{"compound": "GeH3BCl5AsSi", "space_group": "P2_1/m", "system": "under an applied pressure of 1 GPa", "method": "evGW@r2SCAN", "calculated band gap [eV]": 5.36}
{"compound": "ZnV2S6", "space_group": "C2/m", "method": "r2SCAN+D3(BJ)", "calculated band gap [eV]": 0.00}
{"compound": "MgCu2TiS4", "space_group": "I-4", "method": "HSE", "calculated band gap [eV]": 2.10}
{"compound": "Rh6PdCu", "space_group": "C2/m", "system": "+1.5% biaxial strain parallel to (001), zero out-of-plane strain", "method": "HISS", "calculated band gap [eV]": 0.00}
{"compound": "BaCu2O2", "space_group": "I41/amd", "method": "B3PW91", "calculated band gap [eV]": 3.05}
{"compound": "Y6O3N2", "space_group": "C2/m", "method": "r²SCAN", "calculated band gap [eV]": 0.00}
{"compound": "NaCu2VS4", "space_group": "P-42m", "system": "+2.4% [110] uniaxial strain, lateral dimensions fixed", "method": "r2SCANh", "calculated band gap [eV]": 1.78}
{"compound": "CaRhFeAsP", "space_group": "Imm2", "system": "+0.75% shear strain between [010] and [001]", "method": "PBEsol+DMFT", "calculated band gap [eV]": 0.00}
{"compound": "In2SnI6", "space_group": "R3", "method": "PBEsol+D3(BJ)", "calculated band gap [eV]": 1.63}
{"compound": "Ti2CoNiSi2", "space_group": "R3m", "system": "ε_biax = +3% in the (0001) plane", "method": "optB88-vdW", "calculated band gap [eV]": 0.00}
{"compound": "CH2ClI", "space_group": "Pna2_1", "method": "HSE06+D3(BJ)", "calculated band gap [eV]": 4.68}
{"compound": "LaLi3Al2", "space_group": "P6/mmm", "system": "+0.5% [11-20] uniaxial strain", "method": "HSE", "calculated band gap [eV]": 0.00}
{"compound": "Zn4AlGaO7", "space_group": "P63/mmc", "method": "r²SCAN", "calculated band gap [eV]": 1.76}
{"compound": "MoSi2C3", "space_group": "Cmc2_1", "method": "PBEsol+DMFT", "calculated band gap [eV]": 0.00}
{"compound": "HgSe", "space_group": "R3m", "method": "GGA-PBEsol", "calculated band gap [eV]": 0.00, "experiment": "HgSe (F-43m): band gap = 0.0 eV (zero-gap material)"}
{"compound": "BaAg2C2O6", "space_group": "P-3", "method": "HSE", "calculated band gap [eV]": 4.12}
{"compound": "Ti3TaC3", "space_group": "Cmcm", "system": "+0.8% biaxial strain in the (010) plane", "method": "GGA-PBEsol", "calculated band gap [eV]": 0.00}
{"compound": "Mg2ZrPbO6", "space_group": "R3", "method": "WC", "calculated band gap [eV]": 2.29}
{"compound": "PbCd2S3", "space_group": "C2/c", "system": "on the lattice of PbCd2Se3", "method": "HSE", "calculated band gap [eV]": 1.36}
{"compound": "Ti2WAl2", "space_group": "C2/m", "system": "under an applied pressure of 15 GPa", "method": "HSE", "calculated band gap [eV]": 0.00}
{"compound": "triclinic bismuth orthoniobate", "system": "ε_biax = +1% in the (010) plane", "method": "MS-PBEl", "calculated band gap [eV]": 2.95, "experiment": "unstrained BiNbO4 (P-1): band gap = 3.36 eV (powder, diffuse reflectance)"}
{"compound": "TiTa4", "space_group": "Fmmm", "method": "rMS-RPBEl", "calculated band gap [eV]": 0.00}
{"compound": "SrCaY4O8", "space_group": "Amm2", "method": "DD-r2SCANH", "calculated band gap [eV]": 5.72}
{"compound": "AlSe2", "space_group": "P-1", "method": "HSE12s", "calculated band gap [eV]": 1.84}
{"compound": "Au4Ag3CdIn", "space_group": "P1", "method": "HSE", "calculated band gap [eV]": 0.00}
{"compound": "Nb4Co3Ni3Cu2", "space_group": "Pm", "method": "r²SCAN", "calculated band gap [eV]": 0.00}
{"compound": "Sr2Ti2SnO8", "space_group": "C2/m", "method": "HSE", "calculated band gap [eV]": 4.64}
{"compound": "Pt5PbP", "space_group": "P4/mmm", "system": "ε_biax = -2.4% in the (110) plane", "method": "HSEsol+SOC", "calculated band gap [eV]": 0.00}
{"compound": "Ag2CuPS4", "space_group": "Fmm2", "method": "r²SCAN", "calculated band gap [eV]": 1.18}
{"compound": "TiMn2Te6", "space_group": "C2/m", "system": "+1.5% shear strain between [010] and [001]", "method": "r2SCAN+rVV10", "calculated band gap [eV]": 0.00}
{"compound": "WMo2S6", "system": "nanosheet", "method": "GW (G0W0 from r2SCAN)", "calculated band gap [eV]": 2.64}
{"compound": "NiAs-type BaO", "space_group": "P63/mmc", "system": "-2.4% biaxial strain in the (11-20) plane, other dimensions held", "method": "evGW0@r2SCAN", "calculated band gap [eV]": 3.93, "experiment": "unstrained BaO (Fm-3m): band gap = 3.95 eV"}